First-principles data

Formula, Symmetry, Functional, Volume [Å³/atom], measured
B2 CoAl, Pm-3m, LDA, 11.0, -
normal spinel MgAl2O4, -, GGA-PBEsol, 9.5, volume = 9.87 Å³/atom (diffraction)
KLi4TaO5, P-1, LDA, 10.2, -
LuScAs2, P4/mmm, GGA-PBE, 22.0, -
In4SbAsP2, P-42m, LDA, 27.7, -
ZrTi5O6, P-6, GGA-PBE, 11.0, -
CuNi3, Pm-3m, MACE-MPA-0 (machine-learned potential), 11.2, -
Ta2O5, Pbam, GGA-PBEsol, 17.4, Ta2O5 (Pmmm): volume = 12.73 Å³/atom (diffraction)
WMoS2Se2, Pm, PET-OMAD-S+D3(BJ) (machine-learned potential), 17.6, -
ordered PtGe0.5Si0.5, Pmn2_1, PET-OMAD-S (machine-learned potential), 15.5, -
ordered Hf0.5Zr0.5O2, I-4m2, vdW-DF2, 15.0, -
Na2PNbS6, R3, GGA-PBE, 26.0, -
V2MnGaO6, R3, GGA-PBEsol, 9.9, -
InAl2As3, Imm2, PET-OMat-S (machine-learned potential), 25.3, -
ordered Ta0.5Nb0.5N, Pmc2_1, GGA-PBE, 13.0, -
Na2SbNbO6, R-3, GGA-PBE, 12.1, -